Crystal  Space group  System  Method  Volume [Å³ per atom]  experiment
trigonal Ga2Mo3VC2  P3m1  -  r2SCAN+SOC  12.8  -
alpha-vanadium pentoxide  -  -  r2SCAN+D3(BJ)  12.4  volume 12.80 Å³/atom (292 K, diffraction)
orthorhombic TiSrSi2O7  Cmcm  -  r2SCAN+D3(BJ)  12.3  -
cubic HfNH  F-43m  -  DFT-r2SCAN  10.0  -
orthorhombic ordered W0.8Mo0.2C  Amm2  -  HSEsol  10.1  -
tetragonal In4AuPd  P4/mmm  -  DFT-PBEsol  22.2  -
cubic BiScRa2O6  Fm-3m  -  PET-MAD-S 1.6 (machine-learned potential)  15.4  -
hexagonal Ba3BPO3  P6_3/mmc  -  PET-MAD-S 1.6 (machine-learned potential)  22.4  volume 22.13 Å³/atom (diffraction)
monoclinic AlGaIn2AsSb3  Cm  -  PET-OMAD-S+D3(BJ) (machine-learned potential)  28.9  -
cubic Laves phase Rh2Ca  -  -  PET-OMat-S (machine-learned potential)  18.0  -
rhombohedral AuNiIrBa  R3m  -  DFT (LDA)  21.9  -
orthorhombic AlB2P2As  Imm2  -  DFT-PBEsol  14.9  -
rhombohedral MgSiS3  R-3  -  r2SCAN+D3(BJ)  17.5  -
HfAl5  Cmmm  -  r2SCAN-L  16.5  -
NaAlH4  Cmcm  -  DFT (LDA)  11.9  NaAlH4 (I41/a): volume 11.92 Å³/atom (diffraction)
Mg2NiO3  Immm  -0.5% uniaxial strain along [100]  r2SCAN+rVV10  9.1  -
LaRu2Ga2C  P4/mmm  -  DFT-r2SCAN  16.1  -
SrPb4S5  Immm  -  GAM  28.7  -
tetragonal InRu3Ta2  P4/mmm  -  DFT-r2SCAN  16.0  -
SiSeS  P21  -  MACE-MPA-0+D3(BJ) (machine-learned potential)  24.9  -
tetragonal Al2GaAs3  I-4m2  pressurized to 2 GPa  DFT (LDA)  21.8  -
trigonal Ga2InP3  P3m1  -0.8% (0001) biaxial strain  PET-MAD-S 1.6+D3(BJ) (machine-learned potential)  21.4  -
tetragonal SnCd2GeAs4  I-42m  -  DFT (LDA)  25.8  -
alpha-silicon nitride  P31c  +1.5% (11-20) biaxial strain  GFN1-xTB (tight binding)  11.6  unstrained Si3N4 (P31c): volume 10.49 Å³/atom (diffraction)
Zr3IrCu2Zn3  P-62m  -  DFT-r2SCAN  16.2  -
AuSnSb2  Cmmm  at 0.5 GPa  DFT-PBEsol  25.1  -
InSbS2Se  P21/m  -  SCAN+rVV10  26.3  -
cubic RuW  Pm-3m  -  DFT-r2SCAN  15.1  -
trigonal LiNaGeF6  P312  -  DFT-PBEsol  12.2  -
Fe2P-type Pd2Ge  -  -  OFR2  14.9  -
orthorhombic InGa2AsSb2  Imm2  ε_[001] = +3%, uniaxial  DFT-PBEsol  28.7  -
rhombohedral Ga3In2P3As2  R3m  +0.5% (11-20) biaxial strain  DFT-r2SCAN  23.6  -